Simulation summary

| compound | space group | system | method | remark | result | measured |
|---|---|---|---|---|---|---|
| YScInN<sub>3</sub> | I4mm | -1% isotropic strain within the (100) plane | DFT (PBEsol) | doubtful | effective mass of electrons 0.27 mₑ | - |
| AgSn2 | P6/mmm | at 4 GPa | DFT (PBE) | - | volume change -6.279 % | - |
| Ge<sub>5</sub>S<sub>2</sub>Se<sub>3</sub> | C2/m | at p = 0.5 GPa | r2SCAN meta-GGA | - | lattice parameter along the a axis 12.93 Å; b lattice parameter 3.902 Å; c lattice constant 9.540 Å; crystal density 5.265 g cm⁻³; nearest-neighbor distance averaged over all atoms 2.718 Å; shortest center-to-vertex distance in the S coordination polyhedron 2.690 Å | - |
| Si<sub>3</sub>C | P-4m2 | (001) plane strained biaxially by +3.6%, remaining dimensions unchanged | DFT (PBEsol) | - | frequency of the lowest Γ-point optical mode (negative values denote imaginary frequencies) 190.8 cm⁻¹ | - |
| Ti<sub>5</sub>CoSb<sub>2</sub> | I4/mcm | -3% isotropic strain within the (100) plane | DFT (PBE) | - | DOS within ~0.4 eV of E<sub>F</sub> 1.219 states/eV per atom; total energy per atom referenced to zero strain 21.06 meV/atom; ⟨σ<sub>∥</sub>⟩ (tension positive) -6.840 GPa | - |
| CuZnInSb<sub>2</sub> | Pmmm | at p = 3 GPa | r2SCAN meta-GGA | - | calculated energy band gap 0.00 eV | - |
| HfRhGe | P-62m | - | DFT-LDA | doubtful: it includes the strain energy of another functional's geometry | enthalpy of formation -0.92 eV atom⁻¹ | - |
| LiMgAs | F-43m | [001] axis strained uniaxially by +1.5% | GW (G0W0 from PBE) | - | calculated energy band gap 1.99 eV | - |
| KYHf2S6 | Amm2 | - | MACE-MPA-0 (machine-learned potential) | - | enthalpy of formation -1.50 eV atom⁻¹ | - |
| Bi<sub>2</sub>Te<sub>2</sub>Se | - | two-dimensional structure, in-plane ε<sub>xx</sub> = ε<sub>yy</sub> = -0.8% | PBE0@PBE | - | calculated E<sub>g</sub> (direct) 2.292 eV | - |
| ε-TaN | P-62m | +1.5% isotropic strain within the (0001) plane | PET-OMAD-S (machine-learned potential) | - | atomic volume 11.5 Å³ per atom | unstrained TaN (P-62m): volume = 11.34 Å³/atom (diffraction) |
| Cu<sub>2</sub>Ta<sub>2</sub>P<sub>3</sub>Cl<sub>3</sub> | Amm2 | - | WC | - | DOS within ~0.2 eV of E<sub>F</sub> 0.438 states/eV per atom | - |
| InGaSe<sub>2</sub> | R3m | - | PBE+D3(BJ) | - | C13 12.00 GPa; C33 35.92 GPa; C44 11.07 GPa | - |
| LiAlS<sub>2</sub> | R3m | - | PET-OMat-S (machine-learned potential) | - | atomic volume 20.1 Å³ per atom | - |
| InBN<sub>2</sub> | C2/m | - | HSE06 hybrid DFT | - | calculated E<sub>g</sub> (direct) 1.034 eV | - |
| Ni<sub>9</sub>In<sub>3</sub>C | P4/mmm | - | DFT (PBE) | - | crystal density 8.992 g cm⁻³; nearest-neighbor distance averaged over all atoms 2.342 Å; lattice parameter along the a axis 3.832 Å; c lattice constant 11.13 Å; mean distance between the indium site and the 12 closest atoms 2.682 Å | - |